Calculated properties

Ba2ZrTiO6 [Fm-3m], +1.5% uniaxial strain along [110], other dimensions held | DFT-PBE | hole effective mass mh* harmonically averaged over directions 1.233 m0 | strain energy 2.821 meV/atom | axial stress under uniaxial loading (tensile positive) 4.218 GPa
Mg2Br3I [P-6m2] | TPSS | hole effective mass mh* harmonically averaged over directions 1.881 m0
wurtzite AlN, at 12 GPa | r2SCAN+D4 | hole effective mass mh* harmonically averaged over directions 0.705 m0
PbSrSn2O6 [I-42m] | PBE+D3 | hole effective mass mh* harmonically averaged over directions 1.406 m0
La2GeSiO7 [Cm] | WC (remark: doubtful) | hole effective mass mh* harmonically averaged over directions 1.512 m0
ZrSiN2O [Cc], on the lattice of GeSiN2O | DFT-PBEsol | hole effective mass mh* harmonically averaged over directions 1.154 m0
half-Heusler NbFeBi | BLYP | hole effective mass mh* harmonically averaged over directions 1.042 m0 | polycrystalline shear modulus in the Voigt-Reuss-Hill approximation 42.43 GPa | aggregate Young's modulus Y (VRH) 114.4 GPa | second-order elastic constant C11 232.6 GPa | second-order elastic constant C12 72.50 GPa
WMoSe4 [P-6m2], +1.2% biaxial strain in the (0001) plane | PBE+D3(BJ) | hole effective mass mh* harmonically averaged over directions 0.812 m0 | strain energy 3.777 meV/atom | average in-plane normal stress (+ tensile, − compressive) 2.603 GPa
Si5GeN8 [Pm] | DFT-PBE | hole effective mass mh* harmonically averaged over directions 1.101 m0
Be2InN2Cl [P-6m2] | DFT-PBE (remark: doubtful) | hole effective mass mh* harmonically averaged over directions 0.878 m0
Na2O6BrCl [Cm] | DFT-PBE (remark: doubtful) | hole effective mass mh* harmonically averaged over directions 2.671 m0
Ge3N4 [I-43d] | DFT-PBEsol (remark: doubtful) | hole effective mass mh* harmonically averaged over directions 1.492 m0
In2Ga5P7 [R3m] | DFT-PBE | hole effective mass mh* harmonically averaged over directions 0.209 m0
VAsO5 [P-1], +3% biaxial strain in the (001) plane | DFT (LDA) (remark: doubtful) | hole effective mass mh* harmonically averaged over directions 6.401 m0
GaSe, 2D form, on the lattice of GaS | DFT-PBEsol | hole effective mass mh* harmonically averaged over directions 0.243 m0
Ga2AlSb3 [P3m1] | PBE+D3(BJ) | hole effective mass mh* harmonically averaged over directions 0.066 m0
Ga6NP5 [C222], +2.4% biaxial strain in the (001) plane, other dimensions held | PW91 | hole effective mass mh* harmonically averaged over directions 0.160 m0
La2YLuO6 [Pm], +1.5% uniaxial strain along [100] | DFT-PBE (remark: doubtful) | hole effective mass mh* harmonically averaged over directions 3.056 m0
AlPN2, 2D form, +0.8% biaxial strain in its plane | DFT-r2SCAN (remark: doubtful) | hole effective mass mh* harmonically averaged over directions 1.601 m0
NiWO4 [P2/c], +1.5% biaxial strain in the (001) plane | PW91 | hole effective mass mh* harmonically averaged over directions 2.399 m0 | largest local magnetic moment (spin contribution) 1.564 μ_B; vs expt.: NiWO4 (P2/c): ordered moment 2.25 μB (for Ni, by neutron diffraction, on a single crystal)
CaPbTe2 [P4/mmm], +0.8% biaxial strain in the (001) plane | TPSS (remark: doubtful) | hole effective mass mh* harmonically averaged over directions 0.188 m0
Al4GeO8 [C2/m] | DFT-r2SCAN | hole effective mass mh* harmonically averaged over directions 4.421 m0
ScAlO3 [Cm] | DFT-PBEsol | hole effective mass mh* harmonically averaged over directions 3.253 m0
Ge2SSe [Pmn21] | DFT-r2SCAN | hole effective mass mh* harmonically averaged over directions 0.297 m0